Hf2ZrCN2 (Pm) was studied in PET-OMat-S (machine-learned potential), where its formation energy per atom equals -1.58 eV atom⁻¹.
Experiment gives HZn2AsO5 (Pnnm) a formation enthalpy of -1402 kJ/mol (powder, 298.15 K, acid-solution calorimetry in 5 N HCl). Within PBE, HZn2AsO5 (P-1) (remark: doubtful: it includes the strain energy of another functional's geometry) is found to have a formation energy per atom of -1.31 eV atom⁻¹.
CsGeBr2Cl (Cm) was studied in PBE+D3(BJ), where its formation energy per atom equals -1.53 eV atom⁻¹.
Within PET-OMat-S (machine-learned potential), Ni6CuIn3Au2 (Pmm2) is found to have a formation energy per atom of 0.00 eV atom⁻¹.
Ga2Al2AsP3 (Pm) was studied in PBEsol, where its formation energy per atom equals -0.45 eV atom⁻¹.
GeHf3Si2N8 (Pm) was studied in r2SCAN (remark: doubtful: it includes the strain energy of another functional's geometry), where its formation energy per atom equals -1.25 eV atom⁻¹.
TiPtSe4 (P-3m1) was studied in MS2 (remark: doubtful: it includes the strain energy of another functional's geometry), where its formation energy per atom equals -0.75 eV atom⁻¹.
Within PBEsol, PdNiGeSi (P21/m) is found to have a formation energy per atom of -0.51 eV atom⁻¹.
CoNi2Sn2S2 (C2/m) was studied in LDA (remark: doubtful: it includes the strain energy of another functional's geometry), where its formation energy per atom equals -0.50 eV atom⁻¹.
Within revPBE, B32 LiZn (remark: doubtful: it includes the strain energy of another functional's geometry) is found to have a formation energy per atom of -0.17 eV atom⁻¹.
Within vdW-DF, FeCoNi (P2/m) (remark: doubtful: it includes the strain energy of another functional's geometry) is found to have a formation energy per atom of -0.02 eV atom⁻¹.
Within LDA, Al2PAs (Pmc2_1) is found to have a formation energy per atom of -0.53 eV atom⁻¹.
NaLiTa2O6 (R3) was studied in SCAN (remark: doubtful: it includes the strain energy of another functional's geometry), where its formation energy per atom equals -2.92 eV atom⁻¹.
Within PBE+rVV10L, In4Ga2P3As3 (Cm) (remark: doubtful: it includes the strain energy of another functional's geometry) is found to have a formation energy per atom of -0.23 eV atom⁻¹.
TiTaAlC (P-3m1) was studied in PET-OMat-S (machine-learned potential), where its formation energy per atom equals -0.65 eV atom⁻¹.
InVC2 (P3m1) was studied in LDA, where its formation energy per atom equals 0.74 eV atom⁻¹.
Within LDA, HfZrAl (Ima2) is found to have a formation energy per atom of -0.28 eV atom⁻¹.
Ti2FeNi3O8 (C2/m) was studied in PBEsol, where its formation energy per atom equals -1.74 eV atom⁻¹.
TiVO4 (I-4m2) was studied in PBE, where its formation energy per atom equals -2.62 eV atom⁻¹.
HfZr2CN2 (P-3m1) was studied in PBE (remark: doubtful: it includes the strain energy of another functional's geometry), where its formation energy per atom equals -1.65 eV atom⁻¹.
Within PBEsol, Be2AlGa3O8 (Pm) (remark: doubtful: it includes the strain energy of another functional's geometry) is found to have a formation energy per atom of -2.36 eV atom⁻¹.
Within PET-OMat-S (machine-learned potential), Zr2TaC3 (P-3m1) is found to have a formation energy per atom of -0.87 eV atom⁻¹.
Experimentally, FeP2 (Pnnm) has a formation enthalpy of -52.8 kcal/mol (298 K). Within r2SCAN+rVV10, marcasite-type iron diphosphide (remark: doubtful: it includes the strain energy of another functional's geometry) is found to have a formation energy per atom of -0.46 eV atom⁻¹.
In experiments on ZrTiO4 (Pbcn), the formation enthalpy is -2024.1 kJ/mol (298 K). ZrTiO4 (I41/a) was studied in PBEsol (remark: doubtful: it includes the strain energy of another functional's geometry), where its formation energy per atom equals -3.34 eV atom⁻¹.